## magnesium dioxide (MgO$_{2}$) (Cmcm, orthorhombic)
HSE06 hybrid DFT results
calculated E$_{g}$ (direct): 4.713 eV
experiment: MgO2 (Pa-3): optical gap 4.41 eV (nanostructure, UV-Vis absorption)

## LiLaTe$_{2}$ (P$\bar{3}$m1, trigonal)
HSE12 results
calculated E$_{g}$ (direct): 2.393 eV

## LiRbK2OI2 (I4mm)
HSE06 hybrid DFT results
calculated E$_{g}$ (direct): 3.014 eV

## BaCaTe2 (R3m)
HSE06 hybrid DFT results
calculated E$_{g}$ (direct): 2.836 eV

## ScGaAl$_{3}$As$_{5}$ (Imm2, orthorhombic)
HSE06 hybrid DFT results
calculated E$_{g}$ (direct): 1.890 eV

## CsRbSbF$_{5}$ (Amm2, orthorhombic), biaxial ε$_{∥}$ = -1.6%, (100) plane
HSE06 hybrid DFT results
calculated E$_{g}$ (direct): 6.220 eV

## Pb7S5Se2 (R-3m)
HSE06 hybrid DFT results
calculated E$_{g}$ (direct): 0.815 eV

## zinc-blende beryllia, P = 2 GPa
r2SCAN+D3(BJ) results
calculated E$_{g}$ (direct): 8.503 eV
experiment: BeO (P63mc) at ambient pressure: band gap 10.5 eV

## Al4Te4BrClI2 (P1)
evGW0@PBEsol results
calculated E$_{g}$ (direct): 3.552 eV

## Pb4MgSe5 (R-3m)
HSE06 hybrid DFT results
calculated E$_{g}$ (direct): 0.860 eV
reciprocal of the direction-averaged inverse hole effective mass: 0.155 m_0

## Mg3Zn3Te5Se (Cm)
HSE06 hybrid DFT results
calculated E$_{g}$ (direct): 2.035 eV

## BaAu2P4 (Fddd), +1% biaxial strain in the (010) plane
WC results
remark: doubtful: the gap is so narrow that the bands may be crossed or inverted
calculated E$_{g}$ (direct): 0.579 eV

## zirconium orthogermanate (ZrGeO$_{4}$) (Cmmm, orthorhombic), biaxial ε$_{∥}$ = +1.5%, (001) plane
MS2 results
calculated E$_{g}$ (direct): 1.689 eV

## silver aluminum diselenide (AgAlSe$_{2}$) (P3m1, trigonal), ε_[1$\bar{1}$00] = -1.5%, uniaxial
PBEsol+D3(BJ) results
calculated E$_{g}$ (direct): 1.047 eV
experiment: unstrained AgAlSe2 (I-42d): band gap 2.55 eV

## MgCdSeS (Pmm2, orthorhombic), biaxial ε$_{∥}$ = -1.5%, (001) plane
HSE03 results
calculated E$_{g}$ (direct): 1.706 eV
strain energy: 4.109 meV atom⁻¹
direction-averaged in-plane stress σ$_{ip}$ (positive for tension): -2.180 GPa

## MgTiRhAl (F$\bar{4}$3m, cubic)
TM results
calculated E$_{g}$ (direct): 1.360 eV